First-principles data

PBE predicts that a (001) film of HfVGe (about 7 Å thick (on the ordered crystal's own axes)) has an a of 3.723 Å, a mean distance to the closest neighbouring atom of 2.647 Å and a geometric thickness (center to center of the outermost atoms) of 4.512 Å.
r²SCAN+D3(BJ) gives TaMo3S6Se2 (Pm) (remark: doubtful) an electronic density of states near the Fermi level (within about 0.4 eV) of 0.233 states/eV per atom.
PBE gives Ge replacing Al in aluminum nitride (AlN) (under -1.5% of biaxial strain in the (0001) plane, 1 in 18) a substitution energy of 4.95 eV.
PET-MAD-S 1.6 (machine-learned potential) predicts that SrCa3Mg8 (P3m1) has a polycrystalline transverse sound velocity of 3.123 km s⁻¹ and a Debye temperature (elastic) of 333.1 K.
PBEsol+D3(BJ) predicts that a nanosheet of BiSb3TeSe5 (remark: doubtful: it includes the strain energy of another functional's geometry) has an enthalpy of mixing from the two-dimensional end members BiSb3Te6 and BiSb3Se6 of the same structure type of 24.35 meV atom⁻¹.
RPBE gives S replacing Te (next to 2 Hf and 1 Te) in a sheet of hafnium pentatelluride (HfTe5) (10% S) (remark: doubtful: the k-mesh, or the interpolation on it, may be too coarse) an electron work function of 4.33 eV.
PBE gives the (0 1 0) surface plane of mohite (dicopper tin trisulfide) (17.1 Å film) an ionisation energy of 4.93 eV. When Cu2SnS3 (Cc) is measured, the ionisation energy is 5.18 eV (powder, photoemission yield spectroscopy).
HSE06@PBE predicts that the A-type yttria(11-20) surface (5.5 Å film) has a calculated band gap of 3.64 eV. Experimentally, bulk Y2O3 (Ia-3) has a band gap of 5.6 eV (approximate value).
r²SCAN+rVV10 gives a sheet of MnC2O6 (P21/c) (1 layer) a magnetic moment per atom of 0.33 μ_B/atom.
PBE predicts that a neutral Cd antisite on the Mg site in trigonal ordered Mg0.25Cd0.75Te (P3m1, no. 156) (32-atom cell) has a mean outward relaxation of the nearest neighbours around the defect of 0.034 Å and a largest host-atom relaxation distance of 0.046 Å.
PBE0 gives cubic ordered Mg2Si0.25Ge0.75 (Pm-3m, no. 221) (remark: doubtful: it includes the strain energy of another functional's geometry) an E_mix (ref. Mg2Ge and Mg2Si, both Fm-3m) of 0.004 meV atom⁻¹.
PBE predicts that the tetragonal HfSnSe4(0 0 1) surface (I4_1/a, no. 88) (10.3 Å film) has a specific surface energy of 0.33 J/m².
PBE+D3 predicts that the antifluorite potassium selenide(1 1 1) surface (Fm-3m, no. 225) (12.9 Å film) has an electron affinity (EA) of 1.21 eV.
PET-OMat-S (machine-learned potential) gives a neutral S vacancy (site 3 of 4) in 6R-TaS2 (R3m) (24-atom cell, S-rich) (remark: doubtful: it includes the strain energy of another functional's geometry) a formation energy of 2.83 eV.
PET-OMat-S (machine-learned potential) predicts that Ag replacing Cu in tetragonal BaCu2As2 (I4/mmm, no. 139) (1 in 10) has a substitution energy of 0.26 eV.
PET-OMAD-S (machine-learned potential) gives trigonal Zr3CN2 (P-3m1, no. 164) a lowest ω_opt(Γ) (< 0 if imaginary) of 137.3 cm⁻¹.